First-principles data

| Crystal | Symmetry | Theory | Volume [Å³ per atom] | experiment |
|---|---|---|---|---|
| BaAg2SnAs | I4mm | r2SCAN+rVV10 | 24.8 | - |
| MgTl2SiSe4 | I-42m | r2SCAN+rVV10 | 26.2 | - |
| Cd4CuRbAs2 | R-3m | PBE | 26.9 | - |
| Nb2Te4O13 | P21/c | r2SCAN+D4 | 15.4 | Nb2Te4O13 (P-1): volume 14.45 Å³/atom (diffraction) |
| Ag2RbP4 | I4/mmm | r²SCAN | 22.7 | - |
| GaSr3N3 | P63/m | r²SCAN | 19.2 | volume 19.25 Å³/atom (235 K, diffraction) |
| PdB | Cmcm | r²SCAN | 10.4 | - |
| Zn2NH2F3 | P2221 | r2SCAN+rVV10 | 11.0 | - |
| BeAs | I-4m2 | r²SCAN | 16.3 | - |
| α-SnPbF4 | P4/nmm | r2SCAN+rVV10 | 15.6 | - |
| CoGe | P-62m | PBE | 14.0 | - |
| TlTe | P-3m1 | r2SCAN+rVV10 | 36.7 | TlTe (I4/mcm): volume 32.37 Å³/atom (diffraction) |
| PtNa | P-6m2 | r²SCAN | 16.5 | - |
| ScYS3 | Pnma | HSE06 | 21.2 | - |
| TbTe | P63/mmc | r²SCAN | 29.8 | TbTe (Fm-3m): volume 28.51 Å³/atom (diffraction) |
| full-Heusler AlHfRu2 | - | r²SCAN | 15.1 | - |